When GaAlO₃ (gallium aluminum oxide) (R3c, #161) is calculated with PET-OMat-S (machine-learned potential), the atomic volume is 9.4 Å^3/atom.
When Hf2CSi (Pmm2) is calculated with PBE, the atomic volume is 16.4 Å^3/atom.
We ran LDA on MgSnF₄ (magnesium tin fluoride) (Pmn2₁, #31) and found that its atomic volume is 12.0 Å^3/atom.
We ran LDA on α-germanium telluride and found that its atomic volume is 25.8 Å^3/atom. Measurements on GeTe (Fm-3m) find a volume of 26.81 Å³/atom (diffraction).
We ran LDA on Sr2RuPbO6 (P4/mmm) (remark: doubtful: the run may have ended in a false, metastable or unconverged electronic or spin state) and found that its atomic volume is 13.4 Å^3/atom.
We ran r2SCAN+rVV10 on Al4B4N7As (Pm) and found that its atomic volume is 12.2 Å^3/atom.
We ran r2SCAN+D3(BJ) on GeSiP₂Cl₂ (Pmm2, #25) and found that its atomic volume is 23.6 Å^3/atom.
When Ni₄SiGe₃ (Pmn2₁, #31) (-3% uniaxial deformation along [001]) is calculated with r2SCAN, the atomic volume is 12.8 Å^3/atom.
When As2TaNbO8 (Pm) is calculated with PBEsol, the atomic volume is 12.7 Å^3/atom.
When CdZnO₂ (cadmium zinc oxide) (P3m1, #156) is calculated with AM05, the atomic volume is 14.0 Å^3/atom.
We ran PET-OMat-S (machine-learned potential) on NiSnSb2 (R3m) and found that its atomic volume is 28.8 Å^3/atom.
When GaAl2As3 (P3m1) (-2.4% biaxial strain in the (0001) plane) is calculated with r2SCAN, the atomic volume is 22.1 Å^3/atom.
When HfTiN2 (P4/mmm) is calculated with AM05, the atomic volume is 10.5 Å^3/atom.
We ran LDA on MoWO₅ (molybdenum tungsten oxide) (Amm2, #38) and found that its atomic volume is 12.9 Å^3/atom.
When Cs₂Zn₂Cl₃Br₃ (P6̄m2, #187) is calculated with PET-OMat-S (machine-learned potential), the atomic volume is 32.1 Å^3/atom.
We ran MACE-MPA-0 (machine-learned potential) on InSbNi₂O₆ (R3, #146) and found that its atomic volume is 11.4 Å^3/atom.